{"compound": "K3Cu2FeO4", "space_group": "P42/n", "method": "r2SCAN", "enthalpy of formation [eV per atom]": -1.24}
{"compound": "ScCu3GeSe4", "space_group": "P-43m, No. 215", "method": "r2SCAN", "magnetization M [μB per atom]": 0.00}
{"compound": "SrBaPI", "space_group": "R-3m, No. 166", "system": "gap: G0W0, wavelength: 450, thickness: 500", "method": "r2SCAN with independent particles and G0W0's gap, where absorption reaches 1 per μm", "photon energy at which the absorption coefficient reaches 1 μm⁻¹ [eV]": 2.50}
{"compound": "SnTl6I10", "space_group": "P-31c, No. 163", "method": "HSE06, on r2SCAN's cells", "HSE06 hydrostatic gap deformation potential ∂Eg/∂ln V [eV]": 3.76, "HSE06 gap pressure coefficient ∂Eg/∂p [meV per GPa]": -253.7}
{"compound": "iron tellurate", "space_group": "P-31c, No. 163", "method": "the learned potential PET-OMATPES, at its own relaxed structure and not DFT's", "volume after relaxation with a machine learning potential [Å3/atom]": 10.56, "formation energy from a machine learning potential at its own optimized geometries [eV per atom]": -1.334, "machine-learned force field energy above the hull of competing phases at MLFF-optimised geometries [meV/atom]": 55, "experiment": "Fe2TeO6 (P42/mnm): volume = 10.71 Å³/atom (diffraction)"}
{"compound": "Mn2BeSi2O7", "space_group": "P21, No. 4", "method": "r2SCAN+U+rVV10", "density ρ [g cm⁻³]": 3.76}
{"compound": "Ag2GeS3", "space_group": "Cc, No. 9", "method": "HSE06", "enthalpy of formation [eV per atom]": -0.31, "experiment": "Ag2GeS3 (Cmc21): formation enthalpy = -198 kJ/mol (298 K, EMF)"}
{"compound": "Al3Er2C4", "space_group": "P63/mmc, No. 194", "method": "r2SCAN", "remark": "4f moments left out; the magnetic order is undecided", "magnetization M [μB per atom]": 0.00}
{"compound": "PbLiBrF2", "space_group": "P4mm, No. 99", "method": "r2SCAN+rVV10", "magnetization M [μB per atom]": 0.00}
{"compound": "SrSnSe2", "space_group": "P21/m", "method": "HSE06", "calculated minimum direct band gap [eV]": 0.51}
{"compound": "SnMgCs2", "space_group": "Cmcm, No. 63", "method": "r2SCAN", "density ρ [g cm⁻³]": 3.53, "E_coh [eV per atom]": 1.83}
{"compound": "VK2AsO5", "space_group": "Pma2, No. 28", "method": "r2SCAN", "magnetization M [μB per atom]": 0.00}
{"compound": "CeMg2Cd3Zn", "space_group": "Fmm2", "method": "PBE", "enthalpy of formation [eV per atom]": -0.17}
{"compound": "KTe", "space_group": "P63/mmc", "method": "PBE", "density ρ [g cm⁻³]": 3.21, "E_hull (compound itself excluded from the hull) [meV/atom]": -7, "E_coh [eV per atom]": 2.49}
{"compound": "Tc2MnZnO6", "space_group": "R3, No. 146", "method": "r2SCAN+U", "V/N [Å3/atom]": 10.8}
{"compound": "Co2Mn2GeSi", "space_group": "Pmc21, No. 26", "method": "r2SCAN", "largest atomic magnetic moment [μB]": 3.50, "saturation magnetic polarisation Js [T]": 1.24, "unsigned degree of spin polarisation at EF [%]": 70}
{"compound": "silver(II) fluoride", "space_group": "Cmmm, No. 65", "method": "r2SCAN", "calculated band gap [eV]": 0.28, "experiment": "AgF2 (alpha-AgF2, Pbca): band gap = 2.2 eV (ceramic, spectroscopic ellipsometry)"}
{"compound": "K2HgSnTe4", "space_group": "I-42m", "method": "HSEsol", "enthalpy of formation [eV per atom]": -0.67}
{"compound": "Li2O", "space_group": "Fm-3m", "system": "interstitial Li", "method": "r2SCAN", "binding energy of a single interstitial Li atom [eV]": -3.53, "voltage on addition of one Li atom [V]": -3.53, "change in cell volume induced by one extra lithium atom [Å^3]": 11.7, "change in total magnetic moment of the cell on adding one Li atom [μB]": 1}
{"compound": "barium diuranate", "space_group": "I41/amd, No. 141", "method": "r2SCAN", "density ρ [g cm⁻³]": 7.84, "E_hull (compound itself excluded from the hull) [meV/atom]": -21, "E_coh [eV per atom]": 6.66}
{"compound": "CuLi3O3", "space_group": "P42/mnm, No. 136", "method": "DD-r2SCANH with spin-orbit coupling", "calculated band gap [eV]": 3.64, "experiment": "CuLi3O3 (phase not stated): band gap = 0.88 eV (298 K, n-type)"}
{"compound": "cesium azide", "space_group": "P4/mmm, No. 123", "method": "r2SCAN+rVV10", "V/N [Å3/atom]": 22.0}
{"compound": "SnNdLi2", "space_group": "Fm-3m, No. 225", "method": "r2SCAN", "modulus of rigidity [GPa]": 34.5, "Young's modulus [GPa]": 84}
{"compound": "TcIrGa4", "space_group": "F222", "method": "HSE06", "calculated minimum direct band gap [eV]": 1.90}